SmTl9Te6 (I4/m): theory against experiment

Lattice constant a: calculated: PBEsol 8.741 Å | lab: 8.865 Å (295 K, powder X-ray diffraction)
Lattice constant c: calculated: PBEsol 13.1 Å | lab: 13.064 Å (295 K, powder X-ray diffraction)